Simulation summary

According to DFT (PBEsol), Ba3TaTi2O9 (space group P4/mmm) has a N(E) within ~0.4 eV of E_F of 0.192 states/eV per atom.
According to DFT-LDA, α-sodium metavanadate(001) (space group #15) (5.6 Å film) has an ionization potential (IP) of 7.49 eV.
According to DFT (PBE), sphalerite-type cadmium selenide(110) (6.6 Å film) has an average nearest-neighbor distance ⟨d_NN⟩ of 2.626 angstrom, a geometric slab thickness excluding atomic radii of 4.690 angstrom and a min. internuclear distance of 2.607 angstrom.
According to DFT (PBEsol), neutral B on the S site (site 1 of 4) in BaB2S4 (space group #9) (28-atom cell, from the pure elements) has a defect formation energy of 3.73 eV.
At the DFT (PBEsol) level, NiAs-type iron telluride shows a net spin moment of 0.75 μ_B/atom.
According to r2SCAN+rVV10, scandium gallium aluminum oxide (ScGa2AlO6) (space group #146) (remark: doubtful: it includes the strain energy of another functional's geometry) has a ΔH_mix relative to Sc3AlO6 (R3) and Ga3AlO6 (R3) of 17.71 meV per atom.
According to DFT (PBE), a (100)-oriented surface of magnesium zinc fluoride (MgZnF4) (space group #113) (9.5 Å film) has an average nearest-neighbor distance ⟨d_NN⟩ of 1.986 angstrom, a geometric slab thickness excluding atomic radii of 9.200 angstrom and a min. internuclear distance of 1.936 angstrom.
At the DFT (PBE) level, a neutral Fe vacancy defect in marcasite iron ditelluride (space group #58) (24-atom cell, Fe-rich) shows a defect formation energy of 1.19 eV.
Experiment gives PbZr0.5Ti0.5O3 (alloy, P4mm) a static permittivity of 641 (298 K, capacitance bridge). According to DFT (PBE), Pb2ZrTiO6 (space group Pmm2) has a static dielectric constant κ of 144.5.
According to HSE06@PBE, SnSiGe2 (space group I-42d) has a calculated band-gap energy of 0.92 eV.
At the DFT (PBE) level, a (10-11)-oriented surface of calcium zinc antimonide (CaZn2Sb2) (space group #164) (13.8 Å film) shows an electron affinity (EA) of 3.61 eV.
According to DFT (PBEsol), a (0001)-oriented surface of Li-Zn compound LiZn3 (space group #194) (8.7 Å film) (remark: doubtful: it includes the strain energy of another functional's geometry) has a surface energy per unit area of 0.96 J m⁻².
At the DFT (PBEsol) level, WTeMo2O12 (space group #75) (remark: doubtful: the cell and its end members may not have kept one structure) shows a ΔH_mix relative to WMoO6 (P4cc) and TeMoO6 (P4cc) of 3.761 meV per atom.
According to DFT (PBEsol), neutral B in an interstitial position in Hf2TiCN2 (space group #44) (30-atom cell, from the pure elements) (remark: doubtful: it includes the strain energy of another functional's geometry) has a defect formation energy of 3.44 eV.
According to rev-vdW-DF2, a (11-20)-oriented surface of cadmium zinc selenide (CdZnSe2) (space group #156) (6.2 Å film) (remark: doubtful: it includes the strain energy of another functional's geometry) has a surface energy per unit area of 0.39 J m⁻².
At the rev-vdW-DF2 level, a (010)-oriented surface of scandium indium nitride (Sc3In2N5) (space group #71) (6.8 Å film) shows an ionization potential (IP) of 4.26 eV.
At the r2SCAN meta-GGA level, the Ag-Cu-Al compound AgCuAl2 (space group #99) shows a N(E) within ~0.2 eV of E_F of 0.343 states/eV per atom and an average electron speed at the Fermi level of 8.804 10⁵ m/s.
At the r2SCAN meta-GGA level, Cd8Zn4Se5S3Te4 (space group P1) shows an electron band mass of 0.12 m₀.
According to DFT (PBEsol), a (001)-oriented surface of manganese disulfide (MnS2) (space group #205) (10.9 Å film) has a net spin moment of 0.64 μ_B/atom.
At the HSE06 hybrid DFT level, hafnium titanium vanadium oxide (HfTiV2O8) (space group #6) shows a net spin moment of 0.17 μ_B/atom.
At the DFT (PBEsol) level, ScGaO3 (space group R32) shows an electron band mass of 0.44 m₀.
At the DFT (PBEsol) level, a neutral As interstitial in In3P2As (space group Pmm2) (24-atom cell) shows a calculated energy of the lowest unoccupied state relative to the highest occupied state of 0.000 eV.
At the DFT (PBE) level, cubic barium fluoride(111) (7.2 Å film) shows an average nearest-neighbor distance ⟨d_NN⟩ of 2.651 angstrom, a geometric slab thickness excluding atomic radii of 5.219 angstrom and a min. internuclear distance of 2.632 angstrom.
At the HSE06@PBE level, tetragonal silicon disulfide(110) (space group #122) (8.0 Å film) shows an ionization potential (IP) of 7.52 eV.